DFT results

When CaZnPI (R3m) is calculated with AM05, the ΔE_f is -0.92 eV atom⁻¹.
When Cd₂HgTe₃ (#44) is calculated with GGA-PBE, the V/N is 36.5 A^3/atom.
We ran DFT-LDA on In₅P₂As₃ (#5) and found that its V/N is 26.5 A^3/atom.
When CaMnS₃ (#186) (on the lattice of SrMnS3) is calculated with GGA-PBE, the net spin moment is 0.59 Bohr magnetons per atom.
We ran HSE06 hybrid DFT on Mg2ZrTiO6 (P4/mmm) and found that its theoretical minimum direct band gap is 2.488 eV.
We ran PET-OMat-S (machine-learned potential) on a freestanding sheet of SnNBr and found that its frequency of the lowest Γ-point optical mode (negative values denote imaginary frequencies) is 50.19 cm^-1.
When Na₂Nb₄O₁₁ (#12) is calculated with SevenNet-0+D3(BJ) (machine-learned potential), the V/N is 14.7 A^3/atom. In experiments on Na2Nb4O11 (C2/c), the volume is 12.01 Å³/atom (diffraction).
We ran r2SCAN meta-GGA on tetragonal Ruddlesden-Popper Sr₃Hf₂O₇ (#139) and found that its m_e* is 0.52 mₑ.
We ran r2SCAN meta-GGA on Ru3Ir (Pmm2) (+1.5% biaxial strain in the (010) plane) and found that its theoretical electronic band gap is 0.00 eV.
When NbMo (#65) (+2.25% shear strain between [010] and [100]) is calculated with GGA-PBE, the average nearest-neighbor distance is 2.778 Å, the distance from niobium to the closest atom in its first coordination shell is 2.778 Å and the distance from Nb to its farthest first-shell neighbor is 2.838 Å.
We ran SCAN on BiMn₂SbO₆ (#146) (spins ferromagnetic) and found that its net spin moment is 0.80 Bohr magnetons per atom.
When TaCoC (Pmma) is calculated with GGA-PBE, the a-axis length is 10.48 Å, the b-axis lattice constant is 2.990 Å and the cell length c is 6.321 Å.
When SiMoN₂ (#166) is calculated with MACE-MPA-0 (machine-learned potential) (remark: without LO-TO splitting), the highest Γ-point phonon frequency is 648 cm^-1.
We ran DFT-LDA on Ni₉In₃C (#123) (remark: doubtful: it includes the strain energy of another functional's geometry) and found that its ΔE_f is -0.09 eV atom⁻¹.
We ran HSE06@PBE on Sn2S3O12 (R-3) and found that its theoretical electronic band gap is 4.19 eV.
When Sc₃HfCu₈ (#160) is calculated with PET-OMat-S (machine-learned potential), the ΔE_f is -0.17 eV atom⁻¹.